{"compound": "MgPt4PdSb", "space_group": "P4/mmm", "system": "(001) biaxial strain, ε = +1.5%", "method": "r²SCAN", "volume per atom [Å³/atom]": 17}
{"compound": "Xe", "space_group": "Im-3m", "system": "4 GPa", "method": "rVV10", "volume per atom [Å³/atom]": 42}
{"compound": "Hf2CoNiSi4", "space_group": "Pm", "method": "r²SCAN", "volume per atom [Å³/atom]": 14}
{"compound": "SiH8", "space_group": "I-4m2", "system": "2 GPa", "method": "HSE06+D3", "volume per atom [Å³/atom]": 9}
{"compound": "Ta4Nb3W", "space_group": "P4/mmm", "method": "PBEsol", "volume per atom [Å³/atom]": 17}
{"compound": "TlVF8", "space_group": "Amm2", "method": "WC", "volume per atom [Å³/atom]": 14}
{"compound": "C12H8N2O4", "space_group": "P-1", "system": "4 GPa", "method": "r2SCAN+D3(BJ)", "volume per atom [Å³/atom]": 8, "experiment": "C12H8N2O4 (P-1) at ambient pressure: volume = 9.78 Å³/atom (298 K, diffraction)"}
{"compound": "MgCd2Zn3Te6", "space_group": "P3m1", "method": "r²SCAN", "volume per atom [Å³/atom]": 32}
{"compound": "Y3PdIn5", "space_group": "P-62m", "system": "under uniaxial strain of -1.5% in the [1-100] direction", "method": "PBEsol", "volume per atom [Å³/atom]": 23}
{"compound": "CoPtNi2Si4", "space_group": "I4mm", "system": "(001) biaxial strain, ε = +2.4%", "method": "MACE-MPA-0 (machine-learned potential)", "volume per atom [Å³/atom]": 13}
{"compound": "Mo2Ge3", "space_group": "C2/m", "method": "r²SCAN", "volume per atom [Å³/atom]": 15}
{"compound": "Cd5ZnS4Te2", "space_group": "P3m1", "method": "PBEsol", "volume per atom [Å³/atom]": 27}
{"compound": "CaLaSe2", "space_group": "P4/mmm", "system": "(001) biaxial strain, ε = -1.5%", "method": "r2SCAN+SOC", "volume per atom [Å³/atom]": 27}
{"compound": "NbWS2Se2", "space_group": "Pm", "system": "-0.8% biaxial strain in the (001) plane", "method": "r2SCAN+D3(BJ)", "volume per atom [Å³/atom]": 20}
{"compound": "C4H6N6O3", "space_group": "C2/c", "system": "(001) biaxial strain, ε = -2.4%", "method": "r2SCAN+D3(BJ)", "volume per atom [Å³/atom]": 9, "experiment": "unstrained C4H6N6O3 (C2/c): volume = 9.76 Å³/atom (100 K, diffraction)"}
{"compound": "GaSn", "space_group": "P-6m2", "method": "MS-PBEl", "volume per atom [Å³/atom]": 23}
{"compound": "scheelite-type BaMoO4", "system": "(001) biaxial strain, ε = -1.5%", "method": "PET-OMat-S (machine-learned potential)", "volume per atom [Å³/atom]": 17, "experiment": "unstrained BaMoO4 (I41/a): volume = 16.67 Å³/atom (298 K, diffraction)"}
{"compound": "MgRh5P", "space_group": "P4/mmm", "method": "SevenNet-l3i5 (machine-learned potential)", "volume per atom [Å³/atom]": 15}
{"compound": "PbHfS3", "space_group": "R3c", "system": "(0001) biaxial strain, ε = -0.8%", "method": "PBEsol", "volume per atom [Å³/atom]": 23, "experiment": "unstrained PbHfS3 (Pnma): volume = 23.40 Å³/atom (diffraction)"}
{"compound": "TaPt6Pb", "space_group": "Amm2", "system": "(100) biaxial strain, ε = +1%", "method": "EAM (force field)", "remark": "doubtful: it relaxed to a cell whose proportions differ from the given one's by over 8%", "volume per atom [Å³/atom]": 18}
{"compound": "ZrNbCAs", "space_group": "P-3m1", "system": "(10-10) biaxial strain, ε = +2.4%", "method": "PBEsol", "volume per atom [Å³/atom]": 15}
{"compound": "Zr3InN", "space_group": "Pm-3m", "method": "PBEsol", "volume per atom [Å³/atom]": 18}
{"compound": "Co2Cu3Fe3", "space_group": "Pm", "method": "EAM (force field)", "volume per atom [Å³/atom]": 12}
{"compound": "SrLiBi", "space_group": "P-6m2", "method": "WC", "volume per atom [Å³/atom]": 30}
{"compound": "Ga6AlPSb6", "space_group": "Imm2", "method": "PBEsol", "volume per atom [Å³/atom]": 27}
{"compound": "stannite Cu2CdSnSe4", "space_group": "I-42m", "system": "-2% uniaxial strain along [100]", "method": "r²SCAN", "volume per atom [Å³/atom]": 24, "experiment": "unstrained Cu2CdSnSe4 (I-42m): volume = 24.26 Å³/atom (diffraction)"}
{"compound": "Hf3Fe2Ni", "space_group": "I4/mmm", "system": "I4/mmm ordered phase, 67% dissimilar pairs", "method": "vdW-DF3-opt1", "volume per atom [Å³/atom]": 15}
{"compound": "ordered W0.6Mo0.4N", "space_group": "Cm", "system": "(001) biaxial strain, ε = -0.5%", "method": "PET-OMat-S (machine-learned potential)", "volume per atom [Å³/atom]": 10}
{"compound": "SrPtCu4", "space_group": "P-6m2", "method": "PBEsol", "volume per atom [Å³/atom]": 16}
{"compound": "HfZr3Sn2As2", "space_group": "P3m1", "method": "r²SCAN", "volume per atom [Å³/atom]": 22}
{"compound": "HfTi2Cr2N5", "space_group": "R3m", "system": "(0001) biaxial strain, ε = +0.8%", "method": "PET-OMat-S (machine-learned potential)", "volume per atom [Å³/atom]": 10}
{"compound": "K2In", "space_group": "P6/mmm", "method": "LAK", "volume per atom [Å³/atom]": 42}